DFT (LDA) predicts that MgGePb$_2$N$_4$ [Ama2] (remark: doubtful: it includes the strain energy of another functional's geometry) has a formation enthalpy of 0.01 eV atom⁻¹.
DFT-PBE gives Hg$_2$Zn$_3$S$_4$Se [Imm2] a V/N of 23.5 A^3/atom.
DFT-PBE gives PbCdSSe [R3m] a formation enthalpy of -0.52 eV atom⁻¹.
DFT-PBE predicts that AgZrS$_2$ [R3m] has a lattice parameter a of 3.627 angstrom, a lattice parameter c of 20.67 angstrom, a D$_{calc}$ of 5.567 g/cc and an average distance from each atom to its closest neighbor of 2.643 angstrom.
DFT (r2SCAN) predicts that Pb$_2$ZrHfO$_6$ [Fm-3m] has a theoretical min. direct gap of 2.901 eV.
MACE-MPA-0 (machine-learned potential) gives Sn$_3$GeSi$_2$N$_8$ [Pm] ((001) plane strained biaxially by +3%) a V/N of 14.4 A^3/atom.
WC predicts that ordered PtGe$_{0.5}$Si$_{0.5}$ [P4/mmm] has a theoretical VBM–CBM gap of 0.00 eV.
DFT-PBE gives ordered ZnS$_{0.5}$Se$_{0.5}$ [R3m] a V/N of 21.8 A^3/atom.
PET-OMat-S (machine-learned potential) predicts that zinc blende BP [F-43m] (uniaxial strain ∥ [111]: -1%) has a V/N of 11.6 A^3/atom. In experiments on unstrained BP (F-43m), the volume is 11.77 Å³/atom (diffraction).
r²SCAN+rVV10 gives ordered Sn$_{0.5}$Ge$_{0.5}$S [Pmn2$_1$] (keeping the SnGeSe$_2$ lattice) a theoretical min. direct gap of 1.411 eV.
SevenNet-0 (machine-learned potential) gives fluorite IrO2 [Fm-3m] (remark: doubtful: the cell is unstable against strain in DFT) an isotropic shear modulus μ (Hill approximation) of 78.01 GPa, a VRH Young's modulus of 215.8 GPa, a C$_{11}$ of 462.6 GPa, a C$_{12}$ of 230.8 GPa, a C$_{44}$ of 59.55 GPa and a Poisson's ratio (Voigt–Reuss–Hill average) of 0.383.
DFT-PBE predicts that a sheet of WO2 has an electron affinity (EA) of 5.22 eV.
LAK predicts that Cr$_2$Fe$_2$C [P4/mmm] (uniaxial strain ∥ [001]: -1%) (remark: doubtful: the average over energy may be far from the value at the Fermi level itself, and can even change the other way) has an average DOS within approximately ±0.2 eV of the Fermi level of 0.789 states/eV per atom.
DFT-PBE predicts that LaBiTi$_2$O$_6$ [P4/mmm] has a formation enthalpy of -2.60 eV atom⁻¹.
PET-OMat-S (machine-learned potential) predicts that α-Fe (uniaxial strain ∥ [110]: +0.75%) has a V/N of 11.4 A^3/atom. Experiment gives unstrained Fe (Im-3m) a volume of 11.78 Å³/atom (diffraction).
PET-OMat-S (machine-learned potential) gives NbTi$_3$Si$_4$ [Pmmm] (remark: without LO-TO splitting) a highest-frequency Γ mode without LO–TO splitting of 380 cm⁻¹.